{"formula": "In3AlAs2Sb2", "sg": "No. 35", "case": "[010] axis strained uniaxially by -1%", "xc": "DFT-HSE06", "computed direct gap Eg,dir [eV]": 0.579, "E_strain [meV/atom]": 0.744, "stress along the uniaxial loading direction (positive for tension) [GPa]": -0.792}
{"formula": "CaSiPAs", "sg": "I212121", "xc": "DFT-HSE06", "computed direct gap Eg,dir [eV]": 2.178}
{"formula": "Mg2Pb2SnS5", "sg": "No. 160", "case": "[0001] axis strained uniaxially by -1.2%", "xc": "DFT-PBEsol", "computed direct gap Eg,dir [eV]": 0.551}
{"formula": "KNaTa2O6", "sg": "No. 225", "case": "(001) plane strained biaxially by -4.5%", "xc": "B1WC", "computed direct gap Eg,dir [eV]": 3.615}
{"formula": "POF", "sg": "Pna21", "xc": "GW (G0W0@PBEsol)", "computed direct gap Eg,dir [eV]": 6.238}
{"formula": "AlBNP", "sg": "P3m1", "case": "-1.5% biaxial strain in the (0001) plane", "xc": "HSE12s", "computed direct gap Eg,dir [eV]": 2.273}
{"formula": "Sn2ZrS3Se3", "sg": "P3m1", "case": "at 2 GPa", "xc": "DD-PBE0", "computed direct gap Eg,dir [eV]": 1.480}
{"formula": "RbLuRuH6", "sg": "No. 216", "xc": "r²SCAN+D3(BJ)-ATM", "computed direct gap Eg,dir [eV]": 2.617}
{"formula": "GaS", "sg": "No. 166", "xc": "r²SCAN+D3(BJ)", "computed direct gap Eg,dir [eV]": 2.092, "measured": "GaS (3-layer polytype, R-3m): band gap 2.55 eV (film, room-temperature photoluminescence)"}
{"formula": "Ca2SnGeSe4", "sg": "P2/m", "case": "-2.25% biaxial strain in the (001) plane", "xc": "DD-PBE0", "computed direct gap Eg,dir [eV]": 1.540}
{"formula": "CdCl2-type MgCl2", "case": "shear strain of +1.8% between the [1-100] and [11-20] directions", "xc": "r²SCAN+D3(BJ)", "computed direct gap Eg,dir [eV]": 6.438, "measured": "unstrained MgCl2 (R-3m): band gap 9.2 eV"}
{"formula": "SrW2O6", "sg": "C2/m", "case": "-1.5% biaxial strain in the (001) plane, other dimensions held", "xc": "DFT-HSE06", "computed direct gap Eg,dir [eV]": 2.563, "⟨σ∥⟩ (tension positive) [GPa]": -5.635}
{"formula": "W2Mo2Se5Te3", "sg": "No. 156", "xc": "mTASK", "computed direct gap Eg,dir [eV]": 0.708}
{"formula": "AlTaO4", "sg": "No. 65", "case": "keeping the GaTaO4 lattice", "xc": "DFT-HSE06", "computed direct gap Eg,dir [eV]": 3.468}
{"formula": "Li3Cl2At", "sg": "No. 44", "case": "(001) plane strained biaxially by +2.4%", "xc": "DFT-HSE06", "computed direct gap Eg,dir [eV]": 4.357}
{"formula": "Al2Ga2SbAs3", "sg": "Pmm2", "case": "+1.5% biaxial strain in the (001) plane, other dimensions held", "xc": "DD-RSH-CAM", "computed direct gap Eg,dir [eV]": 1.282}